First-principles data

Formula  Space group  Case  Functional  Remark  Result  lab value
AlRbSi  P63/mmc, #194  on the lattice of KAlSi  r2SCAN  -  mean NN distance 2.850 Å; mean distance between the rubidium site and the 12 closest atoms 3.669 Å  -
Al5As3NP  Cm, #8  -  LDA  -  ΔH_f -0.63 eV atom⁻¹  -
PdSiTi  P-6m2, #187  on the lattice of ScPdSi  PBEsol+DMFT  -  max. long-lived d moment (PM state) 0.348 μ_B; largest instantaneous d-shell moment m_inst 1.673 μ_B; ratio of the quasiparticle effective mass to the band mass 1.303  -
ilmenite-type ZnSiO3  R-3  -  DD-RSH-CAM  -  theoretical direct gap E_g,dir 8.019 eV  -
NaAg2TlCl6  R3  -  vdW-DF3-opt2  doubtful  hole effective mass m_h* harmonically averaged over directions 2.029 m0  -
LaTaO4 (lanthanum tantalate)  Cmc21, #36  -  PBEsol  without LO-TO splitting  highest Γ-point phonon frequency 817 1/cm  LaTaO4 (P21/c): highest zone-centre phonon = 832 cm⁻¹ (polycrystal, 97.5% dense, infrared reflectivity fit)
FeNi3  I4/mmm  -  PBEsol  without LO-TO splitting  highest Γ-point phonon frequency 282 1/cm  -
Cu2La2NSb2  I4/mmm, #139  -  HSE06  -  atomic volume 23.0 A^3/atom  -